First-principles data

According to PET-OMat-S (machine-learned potential), Na<sub>2</sub>InGaTe<sub>4</sub> in I-42m has a polycrystalline shear modulus in the Voigt-Reuss-Hill approximation of 5.83 GPa, a Hill-averaged Young's modulus of 16.14 GPa, a C11 of 28.86 GPa, a C12 of 22.66 GPa, a C13 of 16.71 GPa and a C33 of 38.87 GPa. At the PET-OMAD-S (machine-learned potential) level, ScZr<sub>2</sub>Si in I-4m2 shows a polycrystalline shear modulus in the Voigt-Reuss-Hill approximation of 45.18 GPa, a Hill-averaged Young's modulus of 117.1 GPa, a C11 of 137.2 GPa, a C12 of 98.86 GPa, a C13 of 61.26 GPa and a C33 of 146.2 GPa. At the MACE-MPA-0 (machine-learned potential) level, ZrAgZn4 in F-43m shows a polycrystalline shear modulus in the Voigt-Reuss-Hill approximation of 9.28 GPa, a Hill-averaged Young's modulus of 26.80 GPa, a C11 of 85.63 GPa, a C12 of 77.67 GPa, a C44 of 16.17 GPa and a Poisson's ratio ν<sub>H</sub> in the Hill approximation of 0.444. According to MACE-MPA-0 (machine-learned potential), SrAgAsO<sub>4</sub> in Cmcm has a polycrystalline shear modulus in the Voigt-Reuss-Hill approximation of 23.01 GPa, a Hill-averaged Young's modulus of 62.34 GPa, a Poisson's ratio ν<sub>H</sub> in the Hill approximation of 0.355, a polycrystalline longitudinal sound velocity of 4.523 km/s, a transverse wave speed c<sub>T</sub> in a polycrystalline solid of 2.147 km/s and a θ<sub>D</sub>^el of 286.0 K. According to PET-OMat-S+D3(BJ) (machine-learned potential), ordered Sn<sub>0.2</sub>Si<sub>0.8</sub>C in R3m has a polycrystalline shear modulus in the Voigt-Reuss-Hill approximation of 156.9 GPa, a Hill-averaged Young's modulus of 368.5 GPa, a C11 of 412.1 GPa, a C12 of 81.49 GPa, a C13 of 54.43 GPa and a C33 of 493.7 GPa. According to PET-OMat-S (machine-learned potential), NbWMo<sub>3</sub> in Cmcm has a polycrystalline shear modulus in the Voigt-Reuss-Hill approximation of 106.6 GPa, a Hill-averaged Young's modulus of 279.4 GPa, a Γ-point frequency of the computational cell's topmost phonon branch of 257.2 cm^-1, an energy of mixing ΔE<sub>mix</sub> (reference states: W<sub>2</sub>Mo<sub>3</sub> and Nb<sub>2</sub>Mo<sub>3</sub>, both in space group I4/mmm) of -21.42 meV per atom, a Poisson's ratio ν<sub>H</sub> in the Hill approximation of 0.310 and a polycrystalline longitudinal sound velocity of 5.804 km/s. At the PET-OMAD-S (machine-learned potential) level, PbSi3 in Fmm2 shows a polycrystalline shear modulus in the Voigt-Reuss-Hill approximation of 25.30 GPa, a Hill-averaged Young's modulus of 66.35 GPa, a Poisson's ratio ν<sub>H</sub> in the Hill approximation of 0.311, a polycrystalline longitudinal sound velocity of 4.421 km/s, a transverse wave speed c<sub>T</sub> in a polycrystalline solid of 2.314 km/s and a θ<sub>D</sub>^el of 261.4 K. At the PET-MAD-S 1.6 (machine-learned potential) level, WVN<sub>2</sub> in P-6 shows a polycrystalline shear modulus in the Voigt-Reuss-Hill approximation of 178.0 GPa, a Hill-averaged Young's modulus of 449.4 GPa, a C11 of 543.2 GPa, a C12 of 206.5 GPa, a C13 of 160.1 GPa and a C33 of 710.1 GPa. According to SevenNet-0 (machine-learned potential), CoPt<sub>5</sub> in P-62m has a polycrystalline shear modulus in the Voigt-Reuss-Hill approximation of 41.93 GPa, a Hill-averaged Young's modulus of 118.6 GPa, a C11 of 287.8 GPa, a C12 of 210.3 GPa, a C13 of 188.7 GPa and a C33 of 326.9 GPa. According to PBEsol, LiAgAl<sub>2</sub>Se<sub>4</sub> in I-42m has a polycrystalline shear modulus in the Voigt-Reuss-Hill approximation of 17.71 GPa, a Hill-averaged Young's modulus of 47.56 GPa, a C11 of 65.85 GPa, a C12 of 48.84 GPa and a C13 of 39.22 GPa. At the PET-OMAD-S (machine-learned potential) level, ordered Ba<sub>2</sub>Si<sub>0.5</sub>Ge<sub>0.5</sub> in R-3m shows a polycrystalline shear modulus in the Voigt-Reuss-Hill approximation of 9.65 GPa, a Hill-averaged Young's modulus of 24.26 GPa, a C11 of 29.55 GPa, a C12 of 8.38 GPa, a C13 of 13.01 GPa and a C33 of 22.27 GPa. At the EAM (force field) level, TaPtAl in Imma shows a polycrystalline shear modulus in the Voigt-Reuss-Hill approximation of 35.65 GPa, a Hill-averaged Young's modulus of 99.19 GPa, a Poisson's ratio ν<sub>H</sub> in the Hill approximation of 0.391, a polycrystalline longitudinal sound velocity of 3.869 km/s, a transverse wave speed c<sub>T</sub> in a polycrystalline solid of 1.636 km/s and a θ<sub>D</sub>^el of 215.2 K. According to MACE-MPA-0 (machine-learned potential), Cu<sub>2</sub>NiCo in P4/mmm has a polycrystalline shear modulus in the Voigt-Reuss-Hill approximation of 69.07 GPa, a Hill-averaged Young's modulus of 180.8 GPa, a C11 of 209.1 GPa, a C12 of 143.8 GPa, a C13 of 129.2 GPa and a C33 of 198.1 GPa. According to LDA, NaGaSiO<sub>4</sub> in I-4 has a polycrystalline shear modulus in the Voigt-Reuss-Hill approximation of 22.34 GPa, a Hill-averaged Young's modulus of 58.52 GPa, a C11 of 101.9 GPa, a C12 of 41.88 GPa and a C13 of 44.01 GPa. At the PBEsol level, Bi<sub>2</sub>Te<sub>3</sub> in R-3c shows a polycrystalline shear modulus in the Voigt-Reuss-Hill approximation of 7.70 GPa, a Hill-averaged Young's modulus of 21.73 GPa, a C11 of 50.96 GPa, a C12 of 36.91 GPa and a C13 of 36.54 GPa. As measured, Bi2Te3 (R-3m) has a shear modulus of 18 GPa (polycrystal, 300 K, resonant ultrasound) and a Young's modulus of 32 GPa. At the HSE06 level, Hf2TiS3 in P-62c shows a polycrystalline shear modulus in the Voigt-Reuss-Hill approximation of 105.2 GPa, a Hill-averaged Young's modulus of 258.4 GPa, a Γ-point frequency of the computational cell's topmost phonon branch of 383.2 cm^-1, an energy of mixing ΔE<sub>mix</sub> (reference states: TiS and HfS, both in space group P-6m2) of 16.40 meV per atom, a Poisson's ratio ν<sub>H</sub> in the Hill approximation of 0.228 and a polycrystalline longitudinal sound velocity of 5.926 km/s. According to SevenNet-0 (machine-learned potential), PbNbP<sub>2</sub>O<sub>8</sub> in C2/m has a polycrystalline shear modulus in the Voigt-Reuss-Hill approximation of 25.04 GPa, a Hill-averaged Young's modulus of 62.47 GPa, a Poisson's ratio ν<sub>H</sub> in the Hill approximation of 0.247, a polycrystalline longitudinal sound velocity of 3.996 km/s, a transverse wave speed c<sub>T</sub> in a polycrystalline solid of 2.315 km/s and a θ<sub>D</sub>^el of 313.6 K. At the PET-OMat-S (machine-learned potential) level, TbSc4 in Fmmm shows a polycrystalline shear modulus in the Voigt-Reuss-Hill approximation of 20.93 GPa, a Hill-averaged Young's modulus of 54.61 GPa, a Γ-point frequency of the computational cell's topmost phonon branch of 191.9 cm^-1, a Poisson's ratio ν<sub>H</sub> in the Hill approximation of 0.304, a polycrystalline longitudinal sound velocity of 4.149 km/s and a transverse wave speed c<sub>T</sub> in a polycrystalline solid of 2.200 km/s. According to PET-OMat-S (machine-learned potential), AgNiP in F-43m has a polycrystalline shear modulus in the Voigt-Reuss-Hill approximation of 16.97 GPa, a Hill-averaged Young's modulus of 48.58 GPa, a C11 of 160.8 GPa, a C12 of 96.41 GPa, a C44 of 10.73 GPa and a Poisson's ratio ν<sub>H</sub> in the Hill approximation of 0.431. According to PET-OMAD-S (machine-learned potential), In<sub>2</sub>VAsO<sub>8</sub> in Amm2 has a polycrystalline shear modulus in the Voigt-Reuss-Hill approximation of 41.06 GPa, a Hill-averaged Young's modulus of 104.7 GPa, a Γ-point frequency of the computational cell's topmost phonon branch of 914.4 cm^-1, an energy of mixing ΔE<sub>mix</sub> (reference states: InVO<sub>4</sub> and InAsO<sub>4</sub>, both in space group Cmcm) of 2.307 meV per atom, a Poisson's ratio ν<sub>H</sub> in the Hill approximation of 0.275 and a polycrystalline longitudinal sound velocity of 5.165 km/s. At the PET-OMAD-S (machine-learned potential) level, GaAl<sub>4</sub>As<sub>3</sub>Bi<sub>2</sub> in R3m shows a polycrystalline shear modulus in the Voigt-Reuss-Hill approximation of 26.24 GPa, a Hill-averaged Young's modulus of 67.49 GPa, a C11 of 89.33 GPa, a C12 of 34.01 GPa, a C13 of 30.50 GPa and a C33 of 105.1 GPa. According to PET-OMat-S (machine-learned potential), Y<sub>2</sub>Co<sub>3</sub>Ge in R-3m has a polycrystalline shear modulus in the Voigt-Reuss-Hill approximation of 44.11 GPa, a Hill-averaged Young's modulus of 117.8 GPa, a C11 of 192.9 GPa, a C12 of 69.16 GPa, a C13 of 86.74 GPa and a C33 of 198.8 GPa. At the PBEsol level, NbMo<sub>2</sub> in P4/mmm shows a polycrystalline shear modulus in the Voigt-Reuss-Hill approximation of 100.0 GPa, a Hill-averaged Young's modulus of 264.4 GPa, a C11 of 437.1 GPa, a C12 of 153.9 GPa, a C13 of 152.6 GPa and a C33 of 430.9 GPa. At the PET-OMAD-S (machine-learned potential) level, KRbLi<sub>2</sub>ZrTe<sub>4</sub> in P2 shows a polycrystalline shear modulus in the Voigt-Reuss-Hill approximation of 7.53 GPa, a Hill-averaged Young's modulus of 19.27 GPa, a Γ-point frequency of the computational cell's topmost phonon branch of 371.9 cm^-1, a Poisson's ratio ν<sub>H</sub> in the Hill approximation of 0.280, a polycrystalline longitudinal sound velocity of 2.475 km/s and a transverse wave speed c<sub>T</sub> in a polycrystalline solid of 1.367 km/s.